Computed values

* Zn3HgMgS5 (Imm2, #44): WC electron band mass 0.16 m_0
* NiPd3Ti2Ge3 (Amm2, #38), +3% biaxial strain parallel to (001): SevenNet-l3i5 (machine-learned potential) average volume per atom 16 Å³/atom
* BiGaPt2Zr2 (I-42d, #122): HSE ΔEf -1.1 eV/atom
* SnHf2 (I4/mmm, #139): r2SCAN+SOC average Fermi velocity 3.305 10⁵ m/s
* PtIrBa2Se6 (Fm-3m, #225), under 2 GPa: PET-MAD-S 1.6 (machine-learned potential) average volume per atom 25 Å³/atom
* NbSe2 (niobium diselenide) (P6_3/mmc, #194), uniaxial strain ∥ [1-100]: -1.5%: r2SCAN+D3(BJ) average volume per atom 21 Å³/atom; vs experimental value: unstrained NbSe2 (P-6m2): volume = 22.24 Å³/atom (diffraction)
* C12H12S4 (P2_1/c, #14), under 2 GPa: HSE06+D3(BJ) average volume per atom 9 Å³/atom; vs experimental value: C12H12S4 (P21/c) at ambient pressure: volume = 10.66 Å³/atom (296 K, diffraction)
* Ga4Mn4WCr3Mo4 (P-43m, #215): GGA-PBEsol theoretical density 9.688 g/cm³, average nearest-neighbour interatomic distance 2.548 Å, cell parameter a 5.939 Å, average Ga-site bond length (14 nearest neighbors) 2.742 Å
* Ag2Pd5Te (I4mm, #107): r²SCAN average volume per atom 17 Å³/atom
* K6OSe2 (P-3m1, #164), +1.5% shear deformation between [1-100] and [0001]: AM05 calculated electronic band gap 1.7 eV
* GeNb2C2Sn (I-4m2, #119): r²SCAN density of states within about 0.2 eV of the Fermi energy 0.784 states/eV per atom
* Pb4Ge3Sn (Amm2, #38), under 1 GPa: OFR2 density of states within about 0.2 eV of the Fermi energy 0.197 states/eV per atom
* Xe (P63/mmc), at 1.5 GPa: HSE06+D3 electron band mass 0.35 m_0
* NaIn3As2S2 (P-4m2): PET-MAD-S 1.6 (machine-learned potential) (remark: without LO-TO splitting) highest Γ-point phonon frequency 293 cm-1
* SnZnSi2O6 (R-3, #148): r2SCAN+rVV10 theoretical density 4.508 g/cm³, average nearest-neighbour interatomic distance 1.828 Å, cell parameter a 4.745 Å, cell parameter along the c axis 38.11 Å, average Zn-site bond length (3 nearest neighbors) 1.881 Å
* MoSe2 (P-6m2), at 0.5 GPa: LDA directionally averaged hole effective mass (harmonic mean) 1.204 m_0; vs experimental value: MoSe2 (P63/mmc): hole mass = 0.6 m_e (monolayer, 80 K, micro-ARPES)
* Al2NP (Pmn21): PET-OMAD-S (machine-learned potential) elastic-constant Debye temperature TD 601.4 K
* TiMoPdSi3 (Amm2), on the lattice of TiMoNiSi3: OFR2 density of states within about 0.2 eV of the Fermi energy 0.669 states/eV per atom
* hcp Hf (P63/mmc): revTPSS calculated electronic band gap 0.0 eV; vs experimental value: band gap = 0 eV (a metal, no gap)
* CdNi4Y (F-43m, #216): r²SCAN cell parameter a 6.970 Å, theoretical density 8.556 g/cm³, average nearest-neighbour interatomic distance 2.591 Å, shortest Y–X distance (X in the first shell) 2.892 Å, longest Y–neighbour distance in the first coordination sphere 3.018 Å; vs experimental value: a = 7.031 Å (single crystal, 295 K, powder XRD with Si standard)
* PbN3Br (P21/m): G0W0+BSE Eb (lowest direct exciton) 0.773 eV, lowest bright exciton energy 3.743 eV, E_onset (α = 10 μm⁻¹) 3.612 eV, optical reflectance for 589 nm light 17.94 %, optical constant n at 589 nm 2.470
* anti-K2NiF4-type Ca4As2O, -0.75% biaxial strain parallel to (100): vdW-DF-cx calculated Eg (direct) 1.453 eV
* IrAgCuBr6 (R3, #146), +1.2% biaxial strain parallel to (0001): r2SCAN+D3(BJ) cell parameter a 6.697 Å, cell parameter along the c axis 17.66 Å, theoretical density 6.123 g/cm³, average nearest-neighbour interatomic distance 2.544 Å, shortest Cu–X distance (X in the first shell) 2.627 Å, longest Cu–neighbour distance in the first coordination sphere 2.651 Å
* 1T''-VTe2 (C2/m): PBEsol+DMFT largest local d moment surviving at long times in the paramagnet 0.901 μ_B, largest unscreened (instantaneous) d-shell local moment 2.113 μ_B, quasiparticle mass enhancement 1.651